First-principles data

Ru2Co4PtGe2Si2 (#156) by MACE-MPA-0 (machine-learned potential) -> V/N 13 Å³ per atom
Ta3S2O2 (#6) by DFT-PBE -> V/N 17 Å³ per atom
YInAsBr3 (#47) by DFT-PBEsol -> V/N 30 Å³ per atom
CdSiBi2 (I-42d) by DFT (r2SCAN) -> V/N 34 Å³ per atom
A15 Nb3Sb by DFT-PBE -> V/N 19 Å³ per atom [lab value: volume = 18.24 Å³/atom (diffraction)]
MgZnGeSiN4 (#1) by DFT-PBEsol -> V/N 11 Å³ per atom
anatase-type zirconium(IV) oxide by optB88-vdW -> V/N 15 Å³ per atom [lab value: ZrO2 (P21/c): volume = 11.73 Å³/atom (298 K, diffraction)]
zinc-blende ZnSe by r2SCAN+D3(BJ) -> V/N 22 Å³ per atom [lab value: volume = 22.76 Å³/atom (diffraction)]
Mg2Zn3O5 (#8) by PBE+D3(BJ) (remark: doubtful: the cell isn't fully relaxed) -> V/N 12 Å³ per atom
BAlAsBi (R3m) by PET-MAD-S 1.6 (machine-learned potential) -> V/N 22 Å³ per atom
Ca4OF6 (P42/nmc) by SevenNet-0 (machine-learned potential) -> V/N 15 Å³ per atom
In2GaAlSb4 (#6) by MACE-MPA-0 (machine-learned potential) -> V/N 33 Å³ per atom
B4Al4P6SbAs (#44) by DFT-PBEsol -> V/N 17 Å³ per atom
yttrium oxide iodide (YOI) (#129) by PBE+D3(BJ) -> V/N 23 Å³ per atom
B3 silver monochloride by DFT-PBEsol -> V/N 26 Å³ per atom [lab value: AgCl (Fm-3m): volume = 21.33 Å³/atom (diffraction)]
InGaPSb (#160) by MACE-MPA-0 (machine-learned potential) -> V/N 29 Å³ per atom